{"formula": "PtTe5", "sg": "Cmmm", "xc": "DFT-r2SCAN", "a-axis length [Å]": 4.039, "b [Å]": 15.39, "cell parameter along the c axis [Å]": 6.080, "density [g/cm³]": 7.321, "mean distance to the closest neighbouring atom [Å]": 2.840, "separation of the closest pair of atoms [Å]": 2.682}
{"formula": "MoW3Se4Te4", "sg": "P-6m2", "case": "neutral Se_Mo defect, 48-atom cell", "xc": "mBEEF", "remark": "doubtful: the moment doesn't fit the electron count, so bands are partly filled on this k-mesh", "net spin magnetic moment per cell [Bohr magnetons]": 0.658, "maximum local spin moment [Bohr magnetons]": 0.310}
{"formula": "ULiN2", "sg": "I4_1/amd", "xc": "SevenNet-l3i5 (machine-learned potential)", "volume [A^3/atom]": 13, "experimental value": "volume 13.31 Å³/atom (diffraction)"}
{"formula": "RhNaSe2", "sg": "R-3m", "case": "(11-20) face, 5.7 Å film", "xc": "DFT-HSE06", "remark": "doubtful", "work function φ [eV]": 4.6}